DFT results

[PBEsol+DMFT] trigonal CoAg in P3m1: theoretical band gap E_g = 0.00 eV
[DFT-PBEsol] trigonal Co2Pt in P-3m1: cell parameter a = 2.613 Å, unit-cell edge length c = 6.224 Å
[hybrid DFT (HSE06)] CsCuS in Cmcm, P substituting for S, 1 in 12: ΔE_sub = 2.35 eV
[PET-MAD-S 1.6+D3(BJ) (machine-learned potential)] monoclinic Cs2PbGeSb2 in Cm: E_f = -0.39 eV per atom
[SevenNet-l3i5 (machine-learned potential)] (101)-oriented tetragonal Zr4NiP surface in P4/mcc, 6.1 Å film: γ_surf = 1.29 J/m2
[DFT-PBEsol] (311)-oriented cubic SmH2 surface in Fm-3m, 8.2 Å film: net magnetic moment μ = 1.99 μB/atom
[DFT (r2SCAN)] hexagonal NaCaLuH6 in P-6, neutral lutetium-on-sodium antisite defect (LuNa), 54-atom cell: theoretical largest energy gap near the Fermi level = 3.583 eV, theoretical gap between the highest occupied and lowest unoccupied levels = 0.000 eV
[DFT (r2SCAN)] Zr2N2Te in P63/mmc, (11-20) surface, 5.5 Å film: theoretical minimum direct band gap = 1.011 eV
[DFT-PBEsol] orthorhombic TiRu3Al2 in Cmmm: incompressibility = 225 GPa
[hybrid DFT (HSE06)] (001)-oriented tetragonal ZnTa2O6 surface in P4_2/mnm, 13.7 Å film: ionization energy = 8.33 eV
[mBEEF] hexagonal TiSiO4 in P6_3mc, neutral titanium vacancy (VTi), 36-atom cell: net spin magnetisation per cell = 3.999 μB, maximum atom-resolved spin moment = 0.748 μB
[PBEsol+DMFT] trigonal Mo3VS3Se5 in P3m1, substitutional titanium impurity at the molybdenum site (Ti_Mo) (site 1 of 3), 1 in 9: long-time d-shell moment in the paramagnet (maximum over sites) = 0.566 μB, largest instantaneous d-electron local moment = 1.838 μB
[DFT (r2SCAN)] tetragonal YAlGe in I4/mmm, neutral aluminum vacancy (VAl), 30-atom cell: density of states N(E) averaged over approximately E_F ± 0.4 eV = 0.341 states/eV per atom
[DFT (LDA)] hexagonal Co2AgAl in P-6m2: net magnetic moment μ = 0.62 μB/atom
[PET-OMat-S (machine-learned potential)] (110)-oriented tetragonal TiMnAl2 surface in P4/mmm, 5.9 Å film: γ_surf = 1.66 J/m2
[DFT (r2SCAN)] tetragonal Rb2NaHgF6 in I4/m, substitutional cesium impurity at the rubidium site (CsRb), 1 in 6: ΔE_sub = -0.06 eV
[rVV10] monoclinic In7GaSe5S3 in Pm, 2D sheet, 1 layer: E_f = -0.47 eV per atom
[HSE03] hexagonal LaCo4B in P6/mmm, substitutional gadolinium impurity at the lanthanum site (GdLa) (18-fold site), 1 in 6: density of states N(E) averaged over approximately E_F ± 0.4 eV = 0.436 states/eV per atom, DOS spin polarization near E_F = -24.04 %, net spin magnetisation per cell = 36.74 μB, maximum atom-resolved spin moment = 6.740 μB
[hybrid DFT (HSE06)] cubic SrGa2O4 in Fd-3m: volume per atom = 12.5 Å3/atom [measured: SrGa2O4 (P21/c): volume 14.42 Å³/atom (diffraction)]
[DFT-PBEsol] trigonal Rb2KTa2NbO9 in P3m1: ρ = 6.879 g/cm^3, mean nearest-neighbour (NN) spacing = 2.105 Å, cell parameter a = 5.687 Å, unit-cell edge length c = 6.971 Å, average distance from Nb to its 3 nearest neighbors = 1.929 Å, average distance from Ta to its 3 nearest neighbors = 1.934 Å
[hybrid DFT (HSE06)] (100)-oriented tetragonal Cs2CuMnCl6 surface in I4/mmm, 10.8 Å film: net magnetic moment μ = 0.40 μB/atom
[vdW-DF-cx] CaSbO4 in P-1, (110) surface, 11.4 Å film: ionization energy = 6.20 eV
[OFR2] orthorhombic RuCoAl2 in Pmm2, neutral ruthenium-on-cobalt antisite defect (RuCo) (next to 8 Al, 4 Co and 2 Ru), 24-atom cell: density of states N(E) averaged over approximately E_F ± 0.4 eV = 0.606 states/eV per atom
[PBEsol+SOC] orthorhombic CaCuPtO4 in Imma, substitutional silver impurity at the copper site (AgCu), 1 in 4 (remark: doubtful: the moment doesn't fit the electron count, so bands are partly filled on this k-mesh): net spin magnetisation per cell = 2.642 μB, maximum atom-resolved spin moment = 0.483 μB, largest magnitude of the atomic orbital moment μ_L = 0.030 μB